Simulation summary

According to HSEsol, AgCuIn2Se4(100) surface [#121] (11.8 Å film) has a theoretical Eg^dir of 0.974 eV. As measured, AgCuIn2Se4 (alloy, I-42d) has a band gap of 1.09 eV (film, 300 K, optical transmission). According to HSE, ordered In0.5Ga1.5NAs(010) surface [#8] (7.2 Å film) has a theoretical Eg^dir of 0.931 eV. According to TASK, PbSnSTe(010) surface [#11] (4.3 Å film) has a theoretical Eg^dir of 2.208 eV. According to GGA-PBEsol, Sc4GeO8 [#12] has a theoretical Eg^dir of 3.602 eV. According to r²SCAN+D3(BJ)-ATM, Be3N2(10-10) surface [#194] (9.8 Å film) has a theoretical Eg^dir of 3.365 eV. Experimentally, Be3N2 (Ia-3) has a band gap of 3.8 eV (film, ellipsometry). According to vdW-DF3-opt2, the (11-20) surface of LaYCu2O4 [P-3m1] (7.3 Å film) has a theoretical Eg^dir of 1.894 eV. At the HSE level, Sr2GaSbP(010) surface [#11] (4.4 Å film) shows a theoretical Eg^dir of 0.336 eV. According to GGA-PBEsol, a (110) film of KNa2P (about 8 Å thick (on the ordered crystal's own axes), with Li for the outermost Na) has a theoretical Eg^dir of 0.295 eV. According to HSE, RbCaCl3(100) surface [#140] (3.7 Å film) has a theoretical Eg^dir of 5.681 eV. According to HSE, ordered In0.8Al0.2P0.2Sb0.8(010) surface [#44] (11.2 Å film) has a theoretical Eg^dir of 0.991 eV. According to HSE, the (110) surface of Al2Se3 [Imm2] (18.1 Å film) has a theoretical Eg^dir of 2.990 eV. In experiments on bulk Al2Se3 (wurtzite, P63mc), the band gap is 3.1 eV (298 K). According to HSE12, ordered In0.8Al0.2As0.6Sb0.4 [#8] has a theoretical Eg^dir of 0.540 eV. According to BEEF-vdW, K2AgAuTe2(11-20) surface [#187] (9.4 Å film) has a theoretical Eg^dir of 1.668 eV. According to HSE, Na2AgCl3(100) surface [#71] (7.9 Å film) has a theoretical Eg^dir of 3.928 eV. At the r²SCAN+D4 level, an ultrathin sheet of ordered In0.5Ga0.5S [#186] (2 layers) shows a theoretical Eg^dir of 1.896 eV. According to GGA-PBEsol, RbTlI2 [#166] has a theoretical Eg^dir of 2.922 eV. According to mBEEF, Ga2S3 [#36] has a theoretical Eg^dir of 2.314 eV. Measurements on Ga2S3 (α, monoclinic, Cc) find an optical gap of 3.44 eV. At the SOGGA level, YbVO4 [I41/amd] (remark: 4f levels left out; 4f moments left out) shows a theoretical Eg^dir of 2.871 eV. In the lab, it shows an optical gap of 3.79 eV (at an unstated temperature, by optical absorption, on a single crystal). At the HSE level, ordered Cd0.5Zn0.5S(100) surface [#33] (10.2 Å film) shows a theoretical Eg^dir of 2.822 eV. According to HISS, ordered Ge0.25Si0.75(100) surface [#59] (5.8 Å film, hydrogen-capped) has a theoretical Eg^dir of 2.481 eV. At the HISS level, ordered Cd0.2Hg0.4Zn0.4Se [#119] shows a theoretical Eg^dir of 1.281 eV and a directionally averaged hole effective mass (harmonic mean) of 0.230 m₀. According to GGA-PBEsol, Rb2UO4(100) surface [#139] (8.7 Å film) has a theoretical Eg^dir of 1.398 eV. At the HISS level, ordered In0.5Ga0.5F3 [#148] shows a theoretical Eg^dir of 8.354 eV and a directionally averaged hole effective mass (harmonic mean) of 2.700 m₀. At the LDA level, Ca2AlBiO6(010) surface [#14] (11.1 Å film) shows a theoretical Eg^dir of 0.748 eV.